Q: What does PBE give for a neutral Cs antisite on the K site in ordered Cs<sub>0.5</sub>K<sub>0.5</sub>Br in No. 166 (28-atom cell)?
A: The mean outward shift of the defect site's first shell of neighbours is 0.167 Å and the largest shift of a host atom is 0.175 Å.

Task: estimate the PBE result for VW<sub>3</sub>Si<sub>8</sub>(010) in No. 71 (11.8 Å film).
Answer: surface energy 2.43 J/m2

Task: estimate the PBEsol result for Al<sub>5</sub>GaN<sub>6</sub> in No. 157.
Answer: lowest optical phonon at the zone centre (negative if imaginary) 201.4 cm⁻¹

Task: estimate the HSE06@PBE result for a two-dimensional crystal of 10H-PbI<sub>2</sub> (1 layer).
Answer: ionization potential 6.81 eV

Q: What does PBE give for FePd<sub>2</sub>Pt in No. 69?
A: The formation energy is -0.13 eV/atom.

Q: What does vdW-DF-cx give for a Nb dopant on a Zr site in ZrO<sub>2</sub> in No. 137 (1 in 8)?
A: The net spin moment of the cell is 1 μB and the largest spin moment on one atom is 0.720 μB.

Q: What does PBEsol+D3 give for a two-dimensional crystal of Janus SnSSe (2 layers)?
A: The computed band gap is 0.80 eV.
In the lab, SnSSe (alloy, P-3m1) shows a band gap of 1.59 eV (nanostructure, diffuse reflectance).

Q: What does MEAM (force field) give for the (100) surface of Mn2Fe2Co in C2/m (17.2 Å film)?
A: The surface energy is 1.62 J/m2.

Q: What does PBEsol give for AuAgIn(110) in No. 216 (9.0 Å film)?
A: The surface energy is 0.81 J/m2.

Task: estimate the PBEsol result for SnGe<sub>2</sub>Se<sub>3</sub>(11-20) in No. 156 (4.0 Å film).
Answer: surface energy 0.26 J/m2

Task: estimate the r2SCAN+rVV10 result for a two-dimensional crystal of ordered In<sub>0.75</sub>Ga<sub>0.25</sub>Se<sub>0.75</sub>S<sub>0.25</sub> in No. 6 (2 layers).
Answer: electron effective mass 0.18 m_e

Q: What does LDA give for Hg<sub>2</sub>AsI(11-20) in No. 160 (6.7 Å film)?
A: The mean distance to the nearest neighbour is 2.564 Å, the distance between the film's outermost nuclei is 5.003 Å and the shortest distance between two atoms is 2.473 Å.

Q: What does PBEsol give for ScCu<sub>2</sub>InO<sub>4</sub> in No. 12?
A: The electron effective mass is 0.50 m_e.

Q: What does PBEsol give for a K dopant on a Sr site in SrCuO<sub>2</sub> in No. 63 (1 in 8)?
A: The density of states within about 0.4 eV of the Fermi level is 0.165 states/eV per atom.

Q: What does PBEsol give for BaAg<sub>2</sub>TiSe<sub>4</sub> in No. 23?
A: The volume is 25.9 Å³/atom.

Task: estimate the r2SCAN+D3(BJ)-ATM result for wurtzite InN(10-10) in No. 186 (9.2 Å film).
Answer: electron affinity 4.74 eV
As measured, InN (P63mc) has an electron affinity of 5.8 eV (approximate value).

Task: estimate the PBE result for ordered Hf<sub>0.5</sub>Zr<sub>0.5</sub>O<sub>2</sub>(100) in No. 59 (5.4 Å film).
Answer: ionization potential 4.72 eV

Q: What does PBE+D3(BJ) give for a two-dimensional crystal of NbSeTe in No. 186 (3 layers)?
A: The mean distance to the nearest neighbour is 2.657 Å, the height between the outermost atoms is 16.68 Å and the mean spacing of the layers is 6.575 Å.

Task: estimate the r²SCAN result for Ta2Nb2C3 in Cm.
Answer: density of states within about 0.4 eV of the Fermi level 0.303 states/eV per atom

Task: estimate the PBE result for the (110) surface of ZrCrRu2 in P4/mmm (4.5 Å film).
Answer: surface energy 1.85 J/m2

Q: What does PBEsol give for the (110) surface of rock-salt NaCl in Fm-3m (11.9 Å film)?
A: The ionization potential is 6.26 eV.
As measured, NaCl (Fm-3m) has an ionisation energy of 8.54 eV (photoelectric threshold).

Task: estimate the PET-OMAD-S (machine-learned potential) result for substitutional Pd in Rh in No. 225 (1 in 27).
Answer: substitution energy 0.25 eV

Task: estimate the PBE+D4 result for Se<sub>2</sub>S in No. 5.
Answer: volume 23.5 Å³/atom

Task: estimate the r²SCAN result for N substituting for C (site 3 of 3) in Ti8C5 in R-3m (1 in 10).
Answer: density of states within about 0.4 eV of the Fermi level 0.448 states/eV per atom

Q: What does PBE give for the (100) surface of InAl2P2As in Imm2 (8.0 Å film)?
A: The computed smallest direct gap is 1.626 eV.

Task: estimate the vdW-DF-cx result for a (100) film of BaSi (about 7 Å thick, with La for the outermost Ba).
Answer: work function 3.01 eV

Task: estimate the LDA result for CsICl<sub>2</sub>(11-20) in No. 166 (9.0 Å film).
Answer: electron affinity 3.90 eV

Q: What does PBE give for a P dopant on a Ge site in SnPbGe<sub>2</sub> in No. 115 (12.5% P)?
A: The density of states within about 0.4 eV of the Fermi level is 0.202 states/eV per atom.

Q: What does PBE give for Hf2ZrSnO8 in Cm?
A: The volume is 14.4 Å³/atom.

Task: estimate the r2SCAN+rVV10 result for the (010) surface of In3GaP4 in Cm (4.1 Å film).
Answer: ionization potential 5.67 eV

Task: estimate the PBE result for Cs<sub>2</sub>S<sub>3</sub>(100) in No. 36 (11.7 Å film).
Answer: surface energy 0.15 J/m2

Q: What does PBEsol give for zincblende AlP(110) (11.6 Å film)?
A: The mean distance to the nearest neighbour is 2.344 Å, the distance between the film's outermost nuclei is 10.05 Å and the shortest distance between two atoms is 2.322 Å.